First-principles data

| Compound | Symmetry | System | Functional | Remark | Result | measured |
|---|---|---|---|---|---|---|
| MgScAu2 | P6_3/mmc, hexagonal | point defect V_Mg[0], supercell size: 32 atoms, reference: pure elements | r²SCAN | - | formation energy E_f 1.75 eV | - |
| V2MoB4 | Immm | - | r²SCAN | - | V/N 8.8 Å³/atom | - |
| LaAuGe | P-6m2 | (11-20) surface, 4.4 Å film | r²SCAN | - | density of states within about 0.2 eV of the Fermi energy 0.842 states/eV per atom | - |
| RhPd5 | P4/mmm, tetragonal | (1 1 0) slab, 5.8 Å thick | r²SCAN | doubtful | density of states within about 0.2 eV of the Fermi energy 2.030 states/eV per atom | - |
| La2CuSi2 | C2/m, monoclinic | point defect Sb_Si (3-fold site), 1 in every 12 substituted | PBEsol | - | density of states within about 0.4 eV of the Fermi energy 0.615 states/eV per atom | - |
| HgZn4Se2S2Te | Pm, monoclinic | - | PBEsol | - | E_f -0.52 eV atom⁻¹ | - |
| Sn2As2Te5 | P-3m1, trigonal | point defect P_As, 12.5% P substitution | HSE06 | - | calculated widest band gap in the vicinity of the Fermi level 0.254 eV; calculated HOMO-LUMO gap 0.254 eV | - |
| red copper oxide | P4_32_12, tetragonal | (1 0 1) slab, 10.5 Å thick | vdW-DF2 | doubtful: it includes the strain energy of another functional's geometry | specific surface energy 0.39 J/m^2 | - |
| CrRu2Pt3 | Amm2, orthorhombic | - | r²SCAN | - | V/N 14.1 Å³/atom | - |
| Nb2Pt9Au | P4/mmm | neutral Nb vacancy, 24-atom cell, from the pure elements | TM | doubtful: it includes the strain energy of another functional's geometry | formation energy E_f 4.10 eV | - |
| Rb2LiCoCl6 | P-3m1, trigonal | (11-20) slab, 10.3 Å thick | HSE06 | - | specific surface energy 0.18 J/m^2 | - |
| NbMo2Pt | Ama2, orthorhombic | - | MACE-MPA-0 (machine-learned potential) | - | minimum optical phonon frequency ω_min at the Γ point (imaginary modes negative) 54.63 cm-1 | - |
| ZrNbSe4 | - | point defect Sb_Zr in a sheet, 1 in every 6 substituted | GFN1-xTB (tight binding) | - | calculated HOMO-LUMO gap 0.000 eV | - |
| Rb2MgClBr3 | Immm | - | PBEsol | doubtful | reciprocal of the direction-averaged inverse hole effective mass 1.936 m0 | - |
| PbMn2Cl6 | P-31m | (11-20) surface, 12.9 Å film | HISS | - | net spin moment 1.11 Bohr magnetons per atom | - |
| Sc3Pt2In | P4/mmm | (101) surface, 6.3 Å film | HSE06 | - | E_vac − EF 3.88 eV | - |
| Ta3B4 | Immm, orthorhombic | point defect Pd_Ta (7-fold site), 1 in every 15 substituted | OFR2 | doubtful: it includes the strain energy of another functional's geometry | substitutional energy 2.35 eV | - |
| Y3GaSe2 | Immm, orthorhombic | (0 1 0) slab, 14.4 Å thick | r²SCAN | - | calculated bandgap energy 0.00 eV | - |
| NbFePd14 | P4/mmm | neutral Fe-on-Pd antisite (site 4 of 5), 32-atom cell | r²SCAN | - | density of states within about 0.4 eV of the Fermi energy 0.821 states/eV per atom; spin polarization near the Fermi level -15.17 %; M_tot per cell 12.5 Bohr magnetons; largest local spin magnetic moment μ_spin 3.571 Bohr magnetons | - |
| SnGeSi4 | I-4m2, tetragonal | point defect Sb_Sn, 1 in every 5 substituted | HSE06 | - | calculated widest band gap in the vicinity of the Fermi level 0.814 eV; calculated HOMO-LUMO gap 0.000 eV | - |
| RaPdO3 | P6_3mc, hexagonal | point defect V_Ra[0], supercell size: 30 atoms, reference: pure elements | HSE06 | doubtful: it includes the strain energy of another functional's geometry | formation energy E_f 10.17 eV | - |
| palladium monoselenide | P4_2/m, tetragonal | point defect Y_Pd (site 1 of 3), 1 in every 16 substituted | PBEsol | - | substitutional energy -3.08 eV | - |
| Au3Cu | Pm-3m, cubic | point defect Na_Cu, 1 in every 8 substituted | HSE06 | - | substitutional energy -0.39 eV | - |
| Ti2V2GaS8 | Imm2, orthorhombic | (1 1 0) slab, 4.8 Å thick | HISS | - | largest local spin magnetic moment μ_spin 2.114 Bohr magnetons | - |
| Cu2MnSiS4 | I-42m | - | HSE06 | - | calculated widest band gap in the vicinity of the Fermi level 2.595 eV; calculated HOMO-LUMO gap 2.595 eV; largest local spin magnetic moment μ_spin 4.484 Bohr magnetons | Cu2MnSiS4 (Pmn21): ordered moment = 4.1 μB (for Mn, 2 K, neutron powder diffraction) |
| TaNb2Mo5 | I4/mmm, tetragonal | point defect Zr_Nb, 1 in every 8 substituted | r2SCAN+SOC | - | density of states within about 0.4 eV of the Fermi energy 0.589 states/eV per atom | - |
| Ta4Nb2Si2C7P | Pm, monoclinic | short dopant–dopant distance | r²SCAN | doubtful: the cells may differ in a second way, such as a distortion that only some of them made, so their differences needn't come from the stated change | energy change ΔE on forming the pair from isolated defects -3.440 eV | - |
| beryllium selenide | P4/nmm, tetragonal | point defect Sb_Se, 1 in every 16 substituted | r2SCAN50 | doubtful: a hybrid seldom loses a moment, so this one has probably kept a false state from its start | calculated widest band gap in the vicinity of the Fermi level 3.642 eV; calculated HOMO-LUMO gap 0.000 eV; M_tot per cell 0.000 Bohr magnetons; largest local spin magnetic moment μ_spin 0.000 Bohr magnetons | undoped BeSe (F-43m): band gap = 4.0 eV |
| PdAl | P2_13, cubic | substitutional vanadium impurity at the Pd site, 3.12% V substitution | MS0 | doubtful | density of states within about 0.4 eV of the Fermi energy 0.235 states/eV per atom | - |
| KHgTlTe | F-43m | - | r²SCAN | - | E_f -0.58 eV atom⁻¹ | - |
| Hg3Se2Te | Cc, monoclinic | - | r²SCAN | - | V/N 31.4 Å³/atom | - |
| beryllium diphosphide | P4_12_12, tetragonal | (0 0 1) slab, 12.7 Å thick | MGGAC | - | calculated smallest valence-to-conduction band gap at the same k-point 2.235 eV | - |